According to PBE, hexagonal perovskite CsMgCl3 has an atomic volume of 30.2 Å3/atom.
At the PBEsol level, antifluorite K2O (#225) shows an atomic volume of 21.2 Å3/atom. As measured, it has a volume of 22.22 Å³/atom (diffraction).
At the PBEsol level, VMoN2 (P-6m2) shows an atomic volume of 9.1 Å3/atom.
At the PBE+D3(BJ) level, SbSeI (#62) shows an atomic volume of 30.7 Å3/atom. In experiments on it, the volume is 31.15 Å³/atom (diffraction).
At the PET-MAD-S 1.6 (machine-learned potential) level, TaNbAs2P2 (#8) shows an atomic volume of 17.1 Å3/atom.
At the PBEsol level, Sb4Se2STe3 (#12) shows an atomic volume of 28.3 Å3/atom.
At the rigid-ion Morse (force field) level, perovskite MgGeO3 (#62) shows an atomic volume of 9.4 Å3/atom. In experiments on MgGeO3 (C2/c), the volume is 10.88 Å³/atom (293 K, diffraction).
According to MACE-MPA-0 (machine-learned potential), Ba2SnTiO6 (P4/mmm) has an atomic volume of 13.8 Å3/atom.
At the PBE+D3 level, zinc-blende GaP (F-43m) shows an atomic volume of 20.7 Å3/atom. Measurements on it find a volume of 20.24 Å³/atom (diffraction).
At the r2SCAN level, FeB-type TiSi shows an atomic volume of 14.7 Å3/atom.
According to r2SCAN+D3(BJ), InGa2N3 (#36) has an atomic volume of 12.5 Å3/atom.
At the PBEsol level, AgCuIn4 (#97) shows an atomic volume of 20.4 Å3/atom.
At the RPBE level, monoclinic NaOH (remark: doubtful: it relaxed to a cell whose proportions differ from the given one's by over 8%) shows an atomic volume of 12.5 Å3/atom. In experiments on it, the volume is 10.98 Å³/atom (diffraction).
At the PET-MAD-S 1.6 (machine-learned potential) level, cubic BaF2 (Fm-3m) shows an atomic volume of 19.8 Å3/atom. Experiment gives it a volume of 19.86 Å³/atom (diffraction).
According to r2SCAN, GaAlO3 (Cm) has an atomic volume of 9.9 Å3/atom.
At the PBE level, ZnSiN2 (R-3m) shows an atomic volume of 8.8 Å3/atom.